Simulation summary

Compound & Symmetry & System & Functional & Calculated energy band gap [eV] & expt. \\
\hline
monoclinic Pt$_3$IrSi$_4$ & Pm & uniaxial strain ∥ [001]: -3%, transverse dimensions constant & PBE & 0.00 & - \\
trigonal SnCuAuAg & P3m1 & -3% biaxial strain parallel to (0001), zero out-of-plane strain & r2SCAN & 0.00 & - \\
tetragonal HfAl$_2$BaO$_6$ & P4/mmm & using the PbAl$_2$HfO$_6$ cell parameters & PBE & 2.15 & - \\
hexagonal tungsten disulfide & P6$_3$/mmc & (0001) in-plane biaxial strain of +2.4% & GW (G₀W₀@LDA) & 1.23 & unstrained WS2 (2H, P63/mmc): band gap = 1.35 eV \\
monoclinic AlGa$_6$As$_6$Sb & Cm & under 4 GPa pressure & LAK & 1.50 & - \\
CdI2-type hafnium diselenide & - & - & r²SCAN+D3(BJ) & 0.82 & band gap = 1.13 eV \\
cubic MnTlCs$_2$Cl$_6$ & Fm$\bar{3}$m & - & PBEsol & 0.00 & - \\
hexagonal MoW$_2$C$_3$ & P$\bar{6}$m2 & uniaxially strained by -1% along [11$\bar{2}$0] & PBE & 0.00 & - \\